First-principles data

| crystal | space group | case | functional | resistivity from phonons at 300 K (in the basal plane) [μΩ cm] | resistivity from phonons at 300 K (along c) [μΩ cm] | electron-phonon coupling constant λ | electrons' mean free path at 300 K [nm] | lab value |
|---|---|---|---|---|---|---|---|---|
| iridium | - | +3% biaxial strain in (001), no Poisson relaxation | DFT-r2SCAN | 6.834 | 7.087 | 0.551 | 6.029 | unstrained Ir (Fm-3m): resistivity = 5.3 μΩ cm (293 K), electron–phonon coupling constant = 0.34 (by McMillan's formula, from Tc and Debye temperature with mu* = 0.13) |
| AlB2-type ZrB2 | P6/mmm | at 5 GPa | DFT-PBEsol | 4.168 | 5.242 | 0.111 | 54.23 | ZrB2 (AlB2 type, P6/mmm) at ambient pressure: resistivity = 9.2 μΩ cm (293 K); ZrB2 (P6/mmm) at ambient pressure: resistivity = 6.36 μΩ cm (polycrystal, 99% dense, 298 K, van der Pauw) |
| copper | - | -1.6% biaxial strain parallel to (001) | DFT-r2SCAN | 1.670 | 1.661 | 0.123 | 40.56 | unstrained Cu (Fm-3m): electron–phonon coupling constant = 0.13 (tunnelling); unstrained Cu (fcc, Fm-3m): resistivity = 1.7 μΩ cm (bulk), resistivity = 1.7 μΩ cm (293 K) |
| Li | Im-3m | -3% biaxial strain in the (001) plane | DFT-PBEsol | 11.38 | 10.52 | 0.465 | 10.97 | unstrained Li (Im-3m): resistivity = 9.28 μΩ cm (polycrystal, 293 K, handbook value); unstrained Li (bcc, Im-3m): resistivity = 9.35 μΩ cm (295 K); unstrained Li (phase not stated): electron–phonon coupling constant = 0.25 (point-contact (transport-like) lambda, free-electron model, point-contact spectroscopy) |